r2SCAN run on delafossite silver aluminate (R3̄m, rhombohedral) finished: calculated band gap = 1.87 eV [measured: band gap 3.2 eV (3-layer polytype, powder, diffuse reflectance)]
HSE06 run on BiV₃O₉ (C222₁, orthorhombic) finished: calculated band gap = 4.00 eV